Simulation summary

1. Li$_{5}$PH$_{2}$ (space group P4/mmm, #123): HSE06@PBE calculated band gap E$_{g}$ 1.3 eV
2. TaNb$_{2}$Mn$_{3}$Co$_{6}$ (space group P6$_{3}$mc, #186): DFT (PBE) ΔH$_{f}$ -0.1 eV per atom
3. Ta$_{2}$As$_{3}$ (space group C2/m, #12): rSCAN volume per atom 19 A^3/atom
4. Ba$_{3}$Ti$_{2}$SnO$_{9}$ (space group Amm2, #38), +1.6% strain applied along the [001] axis: DFT (PBE) volume per atom 14 A^3/atom
5. CoNiGe$_{4}$ (space group R$\bar{3}$m, #166): WC electronic density of states near the Fermi level (within about 0.2 eV) 0.335 states/eV per atom
6. WTiO4 (space group Cmmm), +0.5% uniaxial strain along [001]: DFT (PBEsol) electronic density of states near the Fermi level (within about 0.2 eV) 0.591 states/eV per atom, strain energy E$_{s}$ 0.224 meV atom⁻¹, stress along the uniaxial loading direction (positive for tension) 1.471 GPa
7. VSeTe, isolated sheet: DFT (PBEsol) (remark: doubtful: the smearing may have much effect on the result) net spin moment 0.3 μ_B/atom
8. WMoN$_{2}$ (space group P$\bar{3}$m1, #164): DFT (PBE) electronic density of states near the Fermi level (within about 0.2 eV) 0.432 states/eV per atom, average band velocity magnitude at E$_{F}$ 7.435 10⁵ m/s
9. h-BN (space group P63/mmc), +3.6% shear strain between [1-100] and [11-20]: DFT (LDA) effective mass of electrons 0.51 m₀
10. InGaO$_{3}$ (space group Cm, #8): DFT (PBE) a-axis length 12.53 Å, cell length b 3.226 Å, c lattice constant 6.446 Å, crystal density 6.162 g/cc, average nearest-neighbor distance ⟨d$_{NN}$⟩ 1.977 Å, β (conventional cell) 105.8 degrees
11. Co (space group Fm-3m): DFT (r2SCAN) elastic stiffness constant C$_{12}$ 170.7 GPa, elastic stiffness constant C$_{44}$ 165.2 GPa, largest on-site spin moment 1.971 μ_B; vs experimental value: C12 = 160 GPa (298 K), C44 = 92 GPa (298 K); Co (cubic close-packed (fcc), nanocrystalline, Fm-3m): ordered moment = 1.8 μB (film, 21.6 nm, for Co, 300 K, SQUID magnetometry)
12. Ti$_{2}$MnCo (space group P4/mmm, #123): DFT (PBE) a-axis length 2.976 Å, c lattice constant 5.920 Å, crystal density 6.638 g/cc, average nearest-neighbor distance ⟨d$_{NN}$⟩ 2.563 Å
13. MoSSe, sheet, -1% biaxial strain in its plane: DFT (PBE) (remark: doubtful) IP 5.3 eV
14. CuAu-ordered InGaSb$_{2}$: DFT (r2SCAN) volume per atom 32 A^3/atom
15. NiAg$_{3}$ (space group I4/mmm, #139): DFT (PBE) (remark: without LO-TO splitting) ω$_{max}$(Γ) 186 cm⁻¹
16. ScPdZn (space group Cmcm, #63): r2SCAN+rVV10 electronic density of states near the Fermi level (within about 0.2 eV) 0.558 states/eV per atom
17. Cd$_{2}$ZnSe$_{3}$ (space group P3m1, #156): PET-OMAD-S (machine-learned potential) elastic stiffness constant C$_{44}$ 15.89 GPa, Voigt-Reuss-Hill Poisson ratio ν$_{VRH}$ 0.347, longitudinal wave velocity of the polycrystalline aggregate 3.749 km/s, S-wave velocity of the polycrystalline material 1.815 km/s, Debye temperature from elastic constants 204.6 K
18. GeSi$_{7}$ (space group R3m, #160), (0001) biaxial strain, ε = -1.5%: DFT (LDA) volume per atom 20 A^3/atom
19. WMoSe2Te2 (space group P-6m2), +0.5% biaxial strain in the (0001) plane: GLLB-SC calculated band gap E$_{g}$ 0.4 eV
20. hcp Ag (space group P63/mmc): MACE-MPA-0 (machine-learned potential) volume per atom 18 A^3/atom; vs experimental value: volume = 17.81 Å³/atom (diffraction)
21. Janus SnSSe (space group P3m1, #156): rVV10 volume per atom 25 A^3/atom
22. LiFeGaF$_{6}$ (space group P321, #150): PBE+U a-axis length 8.737 Å, c lattice constant 4.720 Å
23. NbVMoO$_{8}$ (space group Cm, #8): DFT (r2SCAN) effective mass of electrons 1.21 m₀
24. GeGa2Te4 (space group R3m): DFT (LDA) (remark: doubtful) electronic density of states near the Fermi level (within about 0.2 eV) 0.266 states/eV per atom
25. TaTi$_{3}$Si$_{2}$Ge$_{2}$ (space group Pmmm, #47): MACE-MPA-0 (machine-learned potential) ΔH$_{f}$ -0.4 eV per atom
26. Ti$_{2}$TaW$_{3}$ (space group P3m1, #156), (0001) biaxial strain, ε = -0.8%: DFT (r2SCAN) strain component in the direction normal to (0001) 0.828 %
27. Si$_{2}$GeO$_{6}$ (space group C222, #21), (001) biaxial strain, ε = -1.6%: PET-OMat-S (machine-learned potential) strain energy E$_{s}$ 2.751 meV atom⁻¹, average in-plane stress (tensile positive) -1.870 GPa
28. CuSbSe$_{2}$ (space group R3m, #160), at 0.5 gigapascals: DFT (PBE) a-axis length 4.144 Å, c lattice constant 21.39 Å, crystal density 5.377 g/cc, average nearest-neighbor distance ⟨d$_{NN}$⟩ 2.525 Å, shortest Cu–neighbor distance in the first coordination shell 2.409 Å, maximum first-shell bond length around copper 2.512 Å
29. HfZrTiSe6 (space group P3m1): MACE-MPA-0 (machine-learned potential) volume per atom 21 A^3/atom
30. GeSiO$_{4}$ (space group Cmmm, #65), (001) biaxial strain, ε = +2%: rigid-ion Morse (force field) volume per atom 9 A^3/atom
31. LaAlRu (space group Imma, #74), (001) biaxial strain, ε = +0.75%: PET-MAD-S 1.6 (machine-learned potential) volume per atom 20 A^3/atom
32. Li2TaNbO6 (space group R-3): HSE06@PBE calculated band gap E$_{g}$ 4.9 eV